Simulation summary

r²SCAN+U gives CaCo3As8O16 in P2 an atomic volume of 14.9 Å3/atom.
r²SCAN predicts that monoclinic CdHgSi2As4 in Pc, No. 7 has an atomic volume of 24.0 Å3/atom.
HSE predicts that tetragonal Fe2Ba2O5 in P4/mmm, No. 123 has an atomic volume of 14.2 Å3/atom.
r²SCAN gives monoclinic SnHf15Ge16 in Cm, No. 8 an atomic volume of 18.5 Å3/atom.
r²SCAN predicts that monoclinic Mg8YSr2NaN8 in C2/m, No. 12 has an atomic volume of 13.6 Å3/atom.
GGA-PBEsol gives tetragonal Cd2Os2Zr3 in I4/mmm, No. 139 an atomic volume of 18.8 Å3/atom.
r²SCAN predicts that triclinic Al7BeAg15EuB8O32 in P1, No. 1 has an atomic volume of 10.8 Å3/atom.
r²SCAN gives trigonal Au2Hf3B4 in P-3m1, No. 164 an atomic volume of 13.0 Å3/atom.
HSE gives NaBa2AlO4 in Pnma an atomic volume of 17.0 Å3/atom.
Experimentally, MoN (P63mc) has a volume of 10.01 Å³/atom (diffraction). r²SCAN gives NiAs-type MoN in P63/mmc, No. 194 an atomic volume of 10.1 Å3/atom.
GGA-PBEsol gives orthorhombic Cu3Ni2Y in Imm2, No. 44 an atomic volume of 13.4 Å3/atom.
r²SCAN predicts that orthorhombic GaO in Pbca, No. 61 has an atomic volume of 14.3 Å3/atom.
r²SCAN gives tetragonal Au3Ti in I4/mmm, No. 139 an atomic volume of 17.0 Å3/atom.
r²SCAN predicts that orthorhombic LaBS3 in Pna21, No. 33 has an atomic volume of 21.3 Å3/atom.
r²SCAN gives tetragonal Ta4Hf4GeSi8As3SeS3 in P4mm, No. 99 an atomic volume of 16.5 Å3/atom.
r²SCAN+rVV10 gives orthorhombic Nb5BiPb8Se19 in Amm2, No. 38 (spin-unpolarized) an atomic volume of 25.4 Å3/atom.
r²SCAN gives cubic Be2CuNi in Fm-3m, No. 225 an atomic volume of 9.1 Å3/atom.
r²SCAN predicts that tetragonal Sn2GeO4 in P42/mbc, No. 135 has an atomic volume of 14.7 Å3/atom.
r²SCAN+rVV10 predicts that trigonal Bi3La2Sr in P-3m1, No. 164 has an atomic volume of 37.3 Å3/atom.
r²SCAN+U predicts that monoclinic W2Mg3O10 in C2/c, No. 15 has an atomic volume of 11.2 Å3/atom.
r²SCAN+rVV10 gives trigonal In3SbTe2 in P-3m1, No. 164 an atomic volume of 28.9 Å3/atom.
optB86b-vdW predicts that 2H-YCuO2 in P63/mmc has an atomic volume of 15.3 Å3/atom.
r²SCAN+D4 predicts that triclinic (C16H17ONSe)(C16H17O2N) in P1, No. 1 has an atomic volume of 8.8 Å3/atom.
r²SCAN predicts that tetragonal SnGeO4 in P-421m, No. 113 has an atomic volume of 10.7 Å3/atom.